{"formula": "PtAsBr", "sg": "No. 156", "case": "nanosheet, thickness of 2 layers", "xc": "PBE+D3(BJ)", "remark": "doubtful", "VBM depth below vacuum [eV]": 5.49}
{"formula": "Pb2SSe", "sg": "No. 123", "case": "(110) surface plane, 12.2 Å slab", "xc": "WC", "VBM depth below vacuum [eV]": 4.55}
{"formula": "zinc blende GaN", "case": "(110) surface plane, 6.4 Å slab", "xc": "DFT (r2SCAN)", "VBM depth below vacuum [eV]": 6.01, "measured": "GaN (P63mc): ionisation energy = 7.5 eV (p-type; sum of electron affinity and band gap)"}
{"formula": "wolframite-type MgWO4", "sg": "No. 13", "case": "(001) surface plane, 7.5 Å slab", "xc": "DFT (PBE)", "VBM depth below vacuum [eV]": 6.93}
{"formula": "Al2PAs", "sg": "No. 160", "case": "(11-20) surface plane, 15.8 Å slab", "xc": "DFT (PBEsol)", "VBM depth below vacuum [eV]": 5.49}
{"formula": "Cd3HgZnTe5", "sg": "No. 160", "case": "(11-20) surface plane, 9.2 Å slab", "xc": "DFT (PBE)", "VBM depth below vacuum [eV]": 5.24}
{"formula": "Sb2Te3", "sg": "No. 166", "case": "nanosheet, thickness of 2 layers", "xc": "hybrid DFT (HSE06)", "VBM depth below vacuum [eV]": 4.83}
{"formula": "scheelite ZrGeO4", "case": "(001) surface plane, 10.5 Å slab", "xc": "vdW-DF-cx", "VBM depth below vacuum [eV]": 7.38}
{"formula": "zinc blende ZnS", "sg": "No. 216", "case": "(110) surface plane, 7.7 Å slab", "xc": "RPBE", "VBM depth below vacuum [eV]": 6.06, "measured": "ionisation energy = 7.5 eV ((110) face, photoemission)"}
{"formula": "SnSiO4", "sg": "No. 65", "case": "(010) surface plane, 12.9 Å slab", "xc": "HSE06@PBE", "VBM depth below vacuum [eV]": 8.59}
{"formula": "Lu2O3", "sg": "No. 164", "case": "(0001) surface plane, 11.3 Å slab", "xc": "PBE+D3", "VBM depth below vacuum [eV]": 6.34}
{"formula": "tetragonal YOF", "sg": "P4/nmm", "case": "(100) surface, 9.5 Å film", "xc": "DFT (LDA)", "VBM depth below vacuum [eV]": 5.22}